DFT results

r²SCAN predicts that Ga4ZnLa5 (P4/mmm) has a C11 of 75.2 GPa, a C12 of 38.1 GPa, a C13 of 45.6 GPa, a C33 of 74.5 GPa, a C44 of 38.7 GPa and a C66 of 36.5 GPa.

HSE06 predicts that AgBa2SbO6 (I4/m) has a calculated Eg^dir of 2.04 eV, a calculated electronic band gap Eg with SOC included of 1.86 eV and a calculated spin-orbit-corrected direct band-gap energy of 2.04 eV.

r²SCAN predicts that Mg3Pr (Fm-3m) has a volume of 25.7 Å^3/atom. Experiment gives Mg3Pr (Fm-3m) a volume of 25.48 Å³/atom (diffraction).

r2SCAN+rVV10 gives TeS2O8 (C2/m) a C11 of 46.3 GPa, a C12 of 11.9 GPa, a C13 of 21.0 GPa, a C22 of 23.2 GPa, a C23 of 25.4 GPa and a C33 of 124 GPa.